Calculated properties

formula	symmetry	theory	cell volume per atom [Å^3/atom]	experiment
rhombohedral HfTaO₄	R3̄m, rhombohedral	SevenNet-l3i5 (machine-learned potential)	11	-
PbTiO3	R3m	PBEsol	12	PbTiO3 (P4mm): volume 12.62 Å³/atom (298 K, diffraction)
orthorhombic ZrTaIr₂Si₂	Pmn2₁, orthorhombic	MACE-MPA-0 (machine-learned potential)	16	-
cubic CsRbSnCl₆	F4̄3m, cubic	PBE	33	-
monoclinic ScInGaN₃	Cm, monoclinic	MACE-MPA-0 (machine-learned potential)	14	-
rhombohedral YTaC₂	R3̄m, rhombohedral	r2SCAN	13	-
NaCl-type potassium bromide	-	r2SCAN	36	volume 35.69 Å³/atom (diffraction)
orthorhombic MnFe₂	Fmmm, orthorhombic	MEAM (force field)	12	-